At the PBEsol level, Ga3AlO6 (Cm) (+2.4% uniaxial strain along [100]) shows an a of 12.44 Å, a lattice parameter b of 2.987 Å, a unit cell dimension c of 5.729 Å, a crystal density of 5.339 g/cm^3, a mean NN distance of 1.861 Å and a shortest Ga–X distance (X in the first shell) of 1.834 Å.
According to LDA, TaNbO5 (Pmn21) (-1% uniaxial strain along [010]) has an a of 3.816 Å, a lattice parameter b of 3.829 Å, a unit cell dimension c of 12.93 Å, a crystal density of 6.219 g/cm^3, a mean NN distance of 1.896 Å and a shortest Nb–X distance (X in the first shell) of 1.833 Å.
At the PBE level, MnP-type PtSi (under biaxial strain of +1% in the (001) plane) shows an a of 5.713 Å, a lattice parameter b of 3.672 Å, a unit cell dimension c of 5.924 Å, a crystal density of 11.93 g/cm^3, a mean NN distance of 2.440 Å and a shortest Si–X distance (X in the first shell) of 2.440 Å. In experiments on PtSi (Pnma), a = 5.577, b = 3.587, c = 5.916 Å (diffraction, on the paper's own axes). In experiments on unstrained PtSi (orthorhombic, Pnma), the density is 12.4 g/cm³ (298 K).
According to PBEsol, tetragonal Hf$_2$Nb$_2$TiC$_5$ (I4mm) (P = 2 GPa) has an a of 3.170 Å, a unit cell dimension c of 22.29 Å, a crystal density of 9.644 g/cm^3, a mean NN distance of 2.193 Å, a shortest Nb–X distance (X in the first shell) of 2.124 Å and a largest Nb–ligand distance in the first coordination shell of 2.291 Å.
According to PBE+D3(BJ), trigonal W$_2$Mo$_2$SSe$_7$ (P3m1) (under biaxial strain of -1.5% in the (0001) plane) has an a of 3.213 Å, a unit cell dimension c of 25.52 Å, a crystal density of 8.330 g/cm^3, a mean NN distance of 2.502 Å, a shortest W–X distance (X in the first shell) of 2.412 Å and a largest W–ligand distance in the first coordination shell of 2.532 Å.
According to PBEsol, rhombohedral NiZnTi$_2$O$_6$ (R3) (uniaxially strained by -1% along [1-100]) has an a of 5.003 Å, a unit cell dimension c of 13.73 Å, a crystal density of 5.247 g/cm^3, a mean NN distance of 1.899 Å, a shortest Zn–X distance (X in the first shell) of 2.003 Å and a largest Zn–ligand distance in the first coordination shell of 2.224 Å.
According to PBE+D3(BJ), InVTe4 (P-6m2) (no spin) has an a of 3.751 Å, a unit cell dimension c of 12.93 Å, a crystal density of 7.123 g/cm^3 and a mean NN distance of 2.834 Å.
At the PBEsol level, rutile SnO2 (P42/mnm) (+3.6% biaxial strain in the (001) plane) shows an a of 4.944 Å, a unit cell dimension c of 3.146 Å, a crystal density of 6.508 g/cm^3, a mean NN distance of 2.072 Å, a shortest O–X distance (X in the first shell) of 2.072 Å and a largest O–ligand distance in the first coordination shell of 2.148 Å. In the lab, unstrained SnO2 (P42/mnm) shows a density of 6.95 g/cm³ (298 K). In the lab, unstrained SnO2 (rutile, P42/mnm) shows a = 4.737, c = 3.186 Å (298 K).